Computed values

* MoSi2-type Al2Fe, (110) face, 10.5 Å thick film: DFT-PBEsol (remark: doubtful) calculated band gap 0.00 eV
* ordered W0.5Mo0.5O3 (#26), nanosheet, 3L: HSE06@PBE calculated band gap 1.82 eV
* Cs2LiGaCl6 (R-3m): HSE06@PBE calculated band gap 4.48 eV
* ordered In0.75Ga0.25Sb (#8), (010) face, 11.5 Å thick film: DFT-PBE calculated band gap 0.49 eV
* InGaAlN3 (Cm), (010) surface, 4.9 Å film: HSE06@PBE calculated band gap 1.87 eV
* HSn3, nanosheet, H → Br in the outermost H layer: HSE06+D3(BJ) calculated band gap 0.00 eV
* NbO4V (#119), (100) face, 5.8 Å thick film: RPBE calculated band gap 0.00 eV
* S8Sn3Zr (#164): DFT (r2SCAN) calculated band gap 0.94 eV
* Al2As3In2P (#8), (010) face, 10.2 Å thick film: DFT (LDA) calculated band gap 0.81 eV
* HfSe6Zr2 (#162), nanosheet, 2L: DFT (LDA) calculated band gap 0.29 eV
* MgZn2CdO4 (Pm): DFT (r2SCAN) calculated band gap 1.27 eV
* AlAs3Ga2 (#6): r2SCAN+D3(BJ) calculated band gap 1.33 eV
* rhombohedral perovskite cesium germanium bromide: GW (G0W0@LDA) calculated band gap 2.29 eV
* NaLi5CdBr8 (Immm): PBE+D3(BJ) calculated band gap 3.33 eV
* Al2AsBi (#156), (11-20) face, 6.4 Å thick film: B3LYP calculated band gap 1.30 eV
* Ga6NP5 (#157): HSE06@PBE calculated band gap 1.48 eV
* CdMg2O6Zn3 (#157): DFT (r2SCAN) calculated band gap 1.74 eV
* Ga2IrLi, (110)-oriented film, thickness of about 8 Å, with substitution of the outermost Li by Mg: DFT-PBEsol calculated band gap 0.00 eV
* F4GaRb (#119): HSE06@PBE calculated band gap 7.63 eV
* ordered Mg0.5Zn0.5O (#160), (11-20) face, 8.2 Å thick film: hybrid DFT (HSE06) calculated band gap 3.40 eV [measured: Mg0.5Zn0.5O (alloy): band gap 4.5 eV (film)]
* 2H-tin disulfide, nanosheet, 1-layer slab: HSE06@PBE calculated band gap 2.43 eV [measured: SnS2 (P-3m1): band gap 2.27 eV (monolayer)]
* ordered Sc0.5Al0.5N (#123): HSEsol calculated band gap 1.73 eV
* BiTeCl (bismuth tellurochloride) (#186): HSE06@PBE calculated band gap 1.74 eV [measured: band gap 0.77 eV (an absorption edge that doping may raise slightly, at 5 K, by infrared transmission, on thin flakes)]
* NiW (#123), (110) face, 11.3 Å thick film: PW91 calculated band gap 0.00 eV